Simulation summary

Task: estimate the BEEF-vdW result for NaSbTe2 (P4mm).
Answer: volume 33.6 Å³ per atom

Q: What does LAK give for V2ReCuAs2 (Imma) (remark: doubtful: it includes the strain energy of another functional's geometry)?
A: The energy of formation is -0.16 eV per atom.

Q: What does DFT-r2SCAN give for CsRbCdMg2O4 (Cm)?
A: The lowest optical phonon at the zone centre (negative if imaginary) is 32.48 cm⁻¹, the mean electronic relative permittivity is 3.416 and the long-wavelength refractive index (mean over directions) is 1.848.

Task: estimate the r2SCAN+D3(BJ)-ATM result for Zr2TiTe2 (Cmcm).
Answer: density of states within about 0.4 eV of the Fermi level 0.632 states/eV per atom and energy of mixing from Zr3Te2 and Ti3Te2 in the I4/mmm structure 39.69 meV/atom

Q: What does HISS give for RbCdIrBr5Cl (P1)?
A: The calculated band gap is 4.16 eV.

Task: estimate the RS-DDH result for ScCu2GaO4 (P-3m1).
Answer: calculated band gap 2.54 eV

Q: What does DFT (LDA) give for 2H-TaS2 (-1.5% uniaxial strain along [11-20])?
A: The volume is 17.7 Å³ per atom.
Measurements on unstrained TaS2 (P63/mmc) find a volume of 19.18 Å³/atom (diffraction).

Task: estimate the r2SCAN+rVV10 result for SnPb2O4 (P1).
Answer: volume 17.6 Å³ per atom

Q: What does WC give for ZnAgIn (P4/nmm)?
A: The calculated band gap is 0.00 eV.

Task: estimate the WC result for Ti2Pt (I4/mmm).
Answer: density of states within about 0.2 eV of the Fermi level 0.601 states/eV per atom and mean Fermi velocity 4.671 10⁵ m/s

Q: What does PET-OMAD-S (machine-learned potential) give for Mg4SbPN6 (Cm)?
A: The lowest optical phonon at the zone centre (negative if imaginary) is 175.5 cm⁻¹.

Q: What does mBEEF give for Ti4NiPd (P4/mmm)?
A: The energy of formation is -0.42 eV per atom.

Q: What does DFT-PBEsol give for In6N3PAs2 (P31m)?
A: The elastic constant C33 is 155.7 GPa, the elastic constant C44 is 22.59 GPa, the Poisson's ratio (Hill average) is 0.352, the Vickers hardness (empirical estimate) is 3.962 GPa, the longitudinal speed of sound in a polycrystal is 4.354 km/s and the transverse speed of sound in a polycrystal is 2.082 km/s.

Task: estimate the DFT-PBEsol result for ordered Mg0.5Hg0.5S (Pmc21) (remark: doubtful).
Answer: static permittivity 11.3

Task: estimate the DFT-HSE06 result for BiMoN3 (Cmcm) (-3% biaxial strain in the (001) plane).
Answer: longest distance from Mo to its first shell of neighbours 1.916 Å and strain normal to the (001) plane 1.538 %

Q: What does PET-OMAD-S (machine-learned potential) give for Ag2ZnSiSSe3 (Cm)?
A: The volume is 22.6 Å³ per atom.

Q: What does sX-LDA give for AgGa2AsTe2 (I-4m2) (on the lattice of AgIn2AsTe2)?
A: The calculated band gap is 0.00 eV.

Q: What does DFT-r2SCAN give for ordered MgGeP0.5As0.5Bi (C2)?
A: The density is 5.299 g/cm³, the mean distance to the nearest neighbour is 2.525 Å, the lattice constant a is 13.23 Å, the lattice constant b is 6.328 Å, the lattice constant c is 6.004 Å and the β of the conventional cell is 116.5 °.

Q: What does PET-MAD-S 1.6 (machine-learned potential) give for ordered Mg0.5Cd0.5Se (P1)?
A: The energy of formation is -1.06 eV per atom.

Q: What does MS1 give for ordered Si0.75Ge0.25O2 (Pmmm)?
A: The calculated band gap is 4.69 eV.

Task: estimate the DFT-PBEsol result for Mo2BGe (P63/mmc).
Answer: lowest optical phonon at the zone centre (negative if imaginary) 108.9 cm⁻¹, resistivity from phonons at 300 K (in the basal plane) 32.90 μΩ cm, resistivity from phonons at 300 K (along c) 26.00 μΩ cm, electron-phonon coupling constant λ 0.711 and electrons' mean free path at 300 K 4.312 nm

Task: estimate the DFT-HSE06 result for TaHf2Mo3Al2 (C2).
Answer: volume 17.1 Å³ per atom

Q: What does HSE06+D3(BJ) give for ordered Si0.5Ge0.5SSe (Imma)?
A: The calculated band gap is 2.19 eV.

Q: What does DFT-PBEsol give for NbTiZnIn (P4mm) (on the lattice of HfTiZnIn)?
A: The density of states within about 0.2 eV of the Fermi level is 0.730 states/eV per atom, the mean Fermi velocity is 2.959 10⁵ m/s, the Drude plasma energy (mean over directions) is 3.666 eV, the Drude plasma energy (in the basal plane) is 4.272 eV, the resistivity times mean free path, ρλ (mean over directions) is 15.28 10⁻¹⁶ Ω m² and the resistivity times mean free path, ρλ (in the basal plane) is 11.34 10⁻¹⁶ Ω m².